CsCdP3O9 (Pnma): theory against experiment

Volume
- calculated, DFT-r2SCAN: 16.42 Å³/atom
- lab: 16.21 Å³/atom (diffraction)